| formula | symmetry | system | functional | remark | result | observed |
|---|---|---|---|---|---|---|
| GaNiLa | P21/c | (100) facet, spin-paired calculation | r2SCAN | - | work function 2.92 eV | - |
| Ta3NbSe2 | P4mm | - | rev-vdW-DF2 | - | sliding barrier ΔE_slide 8.47 meV/Å²; interlayer slip barrier (harder-to-shear interface if there are two) 8.47 meV/Å² | - |
| Ti2ZrS | Cmcm | (112) facet | r2SCAN | - | surface energy per unit area 1.95 J m⁻² | - |
| Al14Ca13 | C2/m | (100) facet | r2SCAN | - | surface energy per unit area 0.81 J m⁻² | - |
| MoV2Ti | Immm | (013) facet | r2SCAN | - | work function 3.79 eV | - |
| Ga2Mg2SrN4 | C2/m | - | r2SCAN+U ΔSCF, scaled to measurement | - | estimated position of the lowest-energy 4f–5d absorption of trivalent cerium 2.42 eV | - |
| CoAl5 | I4/mcm | - | r2SCAN+rVV10 | - | mean atomic volume 15.2 Å^3/atom | - |
| Ta16TlLi15O48 | P-1 | (10-1) facet | r2SCAN | - | surface energy per unit area 0.73 J m⁻² | - |
| K4Ta3O10 | I4/mmm | (001) surface | r2SCAN | - | surface energy per unit area 0.23 J m⁻² | - |
| SnIn2MgAs4 | I-42m | Zn at an interstitial site (Zn_i) | r2SCAN+rVV10, against HSE06's band edges | - | deepest defect level measured from the nearest band edge 0.05 eV | - |
| Al2Cu2Se3S | C2 | - | r2SCAN+rVV10 | - | calculated VBM–CBM gap 1.69 eV | - |
| InAsO3 | R3m | - | r2SCAN, without spin-orbit coupling, averaged at 300 K, over all directions | - | direction-averaged hole mass 2.71 m0 | - |
| Pb3O4 | P42/mbc | - | r2SCAN | no self-trapped carrier was found | EST(h⁺) 0.00 eV | - |
| La2Au5Sn3 | P-4m2 | (001) surface, slab: large | r2SCAN | - | oxygen adsorption energy calculated with the r²SCAN functional -0.46 eV; OOH adsorption energy (r2SCAN) 3.32 eV; E_ads(O) − E_ads(OOH) (r²SCAN) -3.78 eV | - |
| CdBaPF | P4/nmm | - | HSE06 | - | hole Fermi surface complexity factor (HSE06) 3.1; smallest principal hole effective mass (HSE06) 0.50 m0; min[E_VB1(k) − E_VB2(k)] for the top two valence bands near the VBM (HSE06) 0.05 eV; assured hole Fermi surface complexity factor (HSE06) 3.1; assured HSE06 hole DOS effective mass 1.61 m0 | - |
| Hf2Zr2O | P4/mmm | (111) surface, slab: large | RPBE | - | hydrogen adsorption energy calculated with the RPBE functional -1.26 eV | - |
| Ag3K3As2 | R-3m | - | HSE06 | - | mean atomic volume 28.5 Å^3/atom | volume = 27.64 Å³/atom (diffraction) |
| Y2Zr2N3 | C2/m | - | r2SCAN | - | elongation of the equilibrium crystal habit 1.18; flatness of the equilibrium crystal shape 1; surface area fraction of the dominant form on the equilibrium crystal shape 67 %; Wulff-averaged surface energy 1.40 J m⁻²; 5 nm particle formation energy -1.477 eV/atom; equilibrium morphology sphericity 0.83 | - |
| SnGe2Si | I-42d | Co at an interstitial site (Co_i) | the study of a defect (r2SCAN, against HSE06's band edges) | - | mid-gap defect formation energy in the most favourable chemical-potential limit 3.25 eV; interstitial E_f at EF = Eg/2 (elemental chemical potential) 2.05 eV | - |
| AlMg2AgTe4 | I-42m | - | the study of doping limits (r2SCAN, against HSE06's band edges) | - | CBM energy minus n-type Fermi-level pinning energy 0.95 eV; p-type doping limit relative to the valence band maximum 0.53 eV | - |
| hexagonal Pd2Ge | P-62m | (11-21) surface | the study of adsorption in HSE06+D4 (starting from r2SCAN's structures) | on one of two sides that nearly tie | S* adsorption energy ΔE_ads (hybrid DFT, HSE06+D4) -1.22 eV; hydrogen adsorption energy minus sulfur adsorption energy using HSE06 with the D4 dispersion correction 0.54 eV | - |
| Ga4MnO8 | C2/m | - | r2SCAN | - | ρ 5.44 g/cm^3; energy above the convex hull of competing phases 8 meV/atom; atomization energy per atom 4.93 eV/atom | - |
| WTi15Pb16O48 | Fm-3m | - | r2SCANh | with spin-orbit coupling | energy above the convex hull of competing phases 55 meV/atom | - |
| HP-Bi2O3 | - | - | r2SCAN | - | mean atomic volume 16.1 Å^3/atom | Bi2O3 (P-421c): volume = 16.88 Å³/atom (diffraction) |